triclinic Ge3Se7 in P1 was studied in r²SCAN+rVV10, where its enthalpy of formation equals -0.26 eV atom⁻¹.
Within r2SCAN meta-GGA, β-gallium nitride is found to have an enthalpy of formation of -0.65 eV atom⁻¹. Measurements on GaN (P63mc) find a formation enthalpy of -160 kJ/mol (298 K, thermochemical tables).
cubic TiMoFe4 in F-43m was studied in r2SCAN meta-GGA, where its enthalpy of formation equals 0.01 eV atom⁻¹.
Within r²SCAN+U, rhombohedral Cu3Co4O7 in R3m is found to have an enthalpy of formation of -1.05 eV atom⁻¹.
Within r2SCAN meta-GGA, Cr2OsC in R-3m is found to have an enthalpy of formation of 0.07 eV atom⁻¹.
trigonal BaMgO2 in P3121 was studied in r2SCAN meta-GGA, where its enthalpy of formation equals -2.81 eV atom⁻¹.
Within HSE06+D3, monoclinic S2N2 (disulfur dinitride) in P21/c is found to have an enthalpy of formation of 0.74 eV atom⁻¹. In experiments on it, the formation enthalpy is 460 kJ/mol for S4N4 (monoclinic, 298 K).
monoclinic Sr3LaWN5 in C2/c was studied in r2SCAN meta-GGA, where its enthalpy of formation equals -1.17 eV atom⁻¹.
Within r²SCAN+rVV10, tetragonal CsZr2F9 in I-42m is found to have an enthalpy of formation of -3.92 eV atom⁻¹.
rhombohedral Mo3Te5 in R-3m was studied in r²SCAN+rVV10, where its enthalpy of formation equals -0.26 eV atom⁻¹.
monoclinic Li6O2(O2) in C2 was studied in r2SCAN meta-GGA, where its enthalpy of formation equals -1.78 eV atom⁻¹.
orthorhombic Ca4Ga5As in Immm was studied in r2SCAN meta-GGA, where its enthalpy of formation equals -0.57 eV atom⁻¹.
Within r²SCAN+U, orthorhombic BaCuFeF6 in Pnma is found to have an enthalpy of formation of -2.85 eV atom⁻¹.
Within r2SCAN meta-GGA, AlGe3N5 in C2/m is found to have an enthalpy of formation of -0.44 eV atom⁻¹.
triclinic AlSeF7 in P1 (NM calculation) was studied in r2SCAN meta-GGA, where its enthalpy of formation equals -2.68 eV atom⁻¹.
cubic perovskite SrCoO3 in Pm-3m was studied in r²SCAN+U, where its enthalpy of formation equals -1.86 eV atom⁻¹.
trigonal BiNi2TiO6 in P31c was studied in r²SCAN+U+rVV10, where its enthalpy of formation equals -1.82 eV atom⁻¹.
Within r2SCAN meta-GGA, hexagonal LaPtSb in P63/mmc is found to have an enthalpy of formation of -1.33 eV atom⁻¹.
Fe2Be in Cmcm was studied in GGA-PBEsol, where its enthalpy of formation equals -0.07 eV atom⁻¹.
Within r2SCAN meta-GGA, monoclinic Lu2RuO6 in C2/c is found to have an enthalpy of formation of -2.57 eV atom⁻¹.
Within r²SCAN+U+rVV10, monoclinic Fe2OCl4 in P21/m is found to have an enthalpy of formation of -1.14 eV atom⁻¹.
rhombohedral Ca3Ru in R-3m was studied in r2SCAN meta-GGA, where its enthalpy of formation equals 0.03 eV atom⁻¹.
Within r²SCAN+rVV10, triclinic Hg5GaP2O in P-1 is found to have an enthalpy of formation of -0.41 eV atom⁻¹.
Within r2SCAN meta-GGA, hexagonal Mg3Ti5N4 in P63/mmc is found to have an enthalpy of formation of -1.31 eV atom⁻¹.